First-principles data

[r2SCAN] BaZn2N2 in Pnma, No. 62: magnetic moment per atom = 0.0 μB/atom
[r2SCAN] Ni3Sb2S2 in C2/m, No. 12: magnetic moment per atom = 0.0 μB/atom
[B3LYP] Cu16Al16SnTe15S16 in P1, No. 1, no spin: atomic volume = 24 Å³/atom
[r2SCAN+rVV10] diarsenic pentaselenide in Fdd2, No. 43: density = 4.22 g/cc, formation energy with respect to competing phases = 56 meV per atom, cohesive energy Ec = 2.85 eV/atom; vs experiment: As2Se5 (amorphous, glass): density = 4.53 g/cm³
[HSE06] Pd5Se4 in P2_1/c, No. 14: computed energy gap = 0.0 eV
[r2SCAN] ordered Ba0.5Sr0.5Zr0.5Ti0.5N2 in P4mm, No. 99, (114)-oriented surface (remark: may be polar): γ_surf = 1.2 J/m^2
[HSE06] Gd2GeO5 in P2_1/c, No. 14: computed min. direct gap = 5.65 eV
[r2SCAN] Ba3O2(O2) in I4/mmm, No. 139: atomic volume = 20 Å³/atom
[r2SCAN+rVV10] LiMg2InTe4 in Pmn2_1, No. 31: atomic volume = 33 Å³/atom
[DD-r2SCANH with spin-orbit coupling] ordered Cd1.5Zn3.5Cl8 in P-1, No. 2: lowest direct band-to-band transition energy minus band gap in DD-r2SCANH = 0.06 eV
[r2SCAN] AgMg8Cd7Te16 in P1, No. 1: shear modulus G = 9 GPa, elastic modulus = 25 GPa
[PBEsol] WCrSi in I4/mmm, No. 139: density = 10.28 g/cc, formation energy with respect to competing phases = 264 meV per atom, density of states at the Fermi level = 0.57 per eV per atom
[r2SCAN] lutetium oxysulphide in P-3m1, No. 164: bulk modulus B = 137 GPa
[r2SCAN] Cs4KVWO4F8 in Pmm2, No. 25: atomic volume = 20 Å³/atom
[r2SCAN] diopside (calcium magnesium disilicate): atomic volume = 11 Å³/atom; vs experiment: volume = 10.98 Å³/atom (diffraction)
[r2SCAN] lanthanum heptatantalate in P-6c2, No. 188, (0001)-oriented surface (remark: with the H2O split): energy change upon H2O adsorption on a metal or metalloid ion = -2.74 eV, adsorption energy difference (H2O minus NH3) at a metal or metalloid cation site = -0.50 eV
[r2SCAN] KLaO in P4/nmm, No. 129: bulk modulus B = 13 GPa
[r2SCAN+rVV10] (N2O)(SO2F2)2 in P1: bulk modulus B = 10 GPa
[RPBE] eta2-CuAl in C2/m, No. 12, (010)-oriented surface: E_vac − EF = 4.5 eV
[r2SCAN+rVV10] CuHgZn14 in P-6m2, No. 187: density = 8.64 g/cc, formation energy with respect to competing phases = 44 meV per atom, cohesive energy Ec = 1.76 eV/atom, density of states at the Fermi level = 0.17 per eV per atom
[r2SCAN+rVV10] CsBa20O20 in Cmmm, No. 65: density = 5.60 g/cc, formation energy with respect to competing phases = 37 meV per atom, cohesive energy Ec = 5.22 eV/atom, density of states at the Fermi level = 0.03 per eV per atom
[r2SCAN] BaRhAl4 in Pmma, No. 51: bulk modulus B = 59 GPa
[r2SCAN] LaMgGe in P4/nmm, No. 129: magnetic moment per atom = 0.3 μB/atom
[r2SCAN] WSi2N4 in P-6m2, No. 187: shear modulus G = 70 GPa, elastic modulus = 172 GPa
[r2SCAN] Ni6GeP2 in P-62m, No. 189, (20-21)-oriented surface, no spin: E_vac − EF = 4.9 eV
[HSE06+D3] YSiTe3 in P-31m, No. 162: computed energy gap = 1.1 eV
[r2SCAN] LiCa2Ni2 in R-3m, No. 166 (remark: the magnetic order is undecided): magnetic moment per atom = 0.1 μB/atom
[r2SCAN] NiIrSi4 in P4/mmm: computed energy gap = 0.0 eV
[r2SCAN+U, scaled to measurement] strontium zincate in Pnma, No. 62, ion: Mn2+: r2SCAN+U-derived photon energy of Mn(II) emission = 2.16 eV
[r2SCAN+rVV10] K2Au in P6_3/mmc, No. 194, (21-30)-oriented surface (remark: perhaps lowered by a distortion): γ_surf = 0.1 J/m^2
[G0W0 with spin-orbit coupling] selenium(IV) oxide in Pbcm, No. 57: computed energy gap = 5.3 eV
[r2SCAN] ScTiNiSi2 in C2/m, No. 12: average energy of a set of vacancies = 2.00 eV